| Formula | Symmetry | Theory | Remark | V/N [Å3/atom] | expt. |
|---|---|---|---|---|---|
| Ni2Hf3Ge4 | #12 | r2SCAN+rVV10 | - | 16 | - |
| Cd4Mg2S2Te3Se | #5 | PET-OMat-S (machine-learned potential) | - | 25 | - |
| ordered CuIn0.5Al0.5Te2 | #121 | PET-OMat-S (machine-learned potential) | - | 30 | - |
| Sn6B3O9Br2Cl | #146 | LAK | - | 20 | - |
| A-type Ho2O3 | - | DFT (r2SCAN) | not the ground state; doubtful: the cell isn't fully relaxed | 13 | Ho2O3 (Ia-3): volume 14.91 Å³/atom (diffraction) |
| Cu2GeSe2Te | Imm2 | DFT (r2SCAN) | - | 23 | - |
| PbSn3Ir4 | #44 | BEEF-vdW | - | 21 | - |
| Li3Ag2Au4 | #12 | PET-OMAD-S (machine-learned potential) | - | 16 | - |
| ordered Ta0.25Nb0.75Co | #6 | DFT (r2SCAN) | - | 14 | - |
| ordered BaScAuTe0.5Se2.5 | #6 | DFT (PBEsol) | - | 26 | - |
| CuPd3Fe | #63 | MACE-MPA-0 (machine-learned potential) | - | 14 | - |
| KSrCaBiO5 | Imm2 | MACE-MPA-0 (machine-learned potential) | - | 17 | - |